Simulation summary

Task: estimate the PBE0 result for rock-salt PbSe in Fm-3m.
Answer: theoretical smallest direct gap 1.370 eV
In experiments on it, the smallest direct gap is 0.29 eV (rocksalt, 300 K).

Q: What does PBEsol+D3(BJ) give for 2H-SnS2 (biaxially strained by +3% in the (0001) plane, cell otherwise fixed)?
A: The theoretical smallest direct gap is 0.643 eV.
When unstrained SnS2 (CdI2 type (C6), P-3m1) is measured, the smallest direct gap is 2.88 eV (direct transition, optical absorption).

Task: estimate the HSE06@PBE result for InGaO3 in R32 ((0001) plane strained biaxially by -2.4%).
Answer: theoretical smallest direct gap 3.164 eV
Experimentally, unstrained InGaO3 (β-Ga2O3 type, C2/m) has a band gap of 3.3 eV (approximate).

Task: estimate the HSE06@PBE result for HfSSe in R3m.
Answer: theoretical smallest direct gap 1.877 eV

Q: What does LDA give for ordered Mg0.5Zn0.5O in Pmma ((100) plane strained biaxially by +1%)?
A: The theoretical smallest direct gap is 2.290 eV.
In experiments on Mg0.5Zn0.5O (alloy, P63mc), the band gap is 4.5 eV (film).

Task: estimate the PBE0 result for cubic BaTiO3 in Pm-3m.
Answer: theoretical smallest direct gap 4.038 eV
Experiment gives it a band gap of 3.41 eV (thermal gap from high-temperature equilibrium conductivity (above 600 C), conductivity minimum vs PO2).

Q: What does GLLB-SC give for ordered Hf0.5Ti0.5O2 in Pmmm (uniaxial strain ε = -3.6% along [100])?
A: The theoretical smallest direct gap is 3.921 eV.

Q: What does HSE06@PBE give for CsCdClI2 in Pmmm ((010) plane strained biaxially by -1%)?
A: The theoretical smallest direct gap is 2.518 eV.